W3GeSi5 (space group #42), -2% [001] uniaxial strain | MACE-MPA-0 (machine-learned potential) | energy relative to the unstrained cell 9.729 meV/atom | uniaxial stress, positive in tension -11.40 GPa
WMn3Co4P4 (space group Pm), +2.25% biaxial strain in the (100) plane, other dimensions held | SevenNet-0 (machine-learned potential) | energy relative to the unstrained cell 12.89 meV/atom | mean in-plane stress, positive in tension 7.714 GPa
MnTiO3 (space group R3c) | r²SCAN (remark: not the ground state) | largest spin moment on one atom 4.448 μB [measured: ordered moment = 3.9 μB (for Mn, 2 K, neutron diffraction)]
PbTiO3 (lead(II) titanate) (space group #99), +3.6% (100) biaxial strain | DFT-LDA | volume 13 Å³ per atom [measured: unstrained PbTiO3 (P4mm): volume = 12.62 Å³/atom (298 K, diffraction)]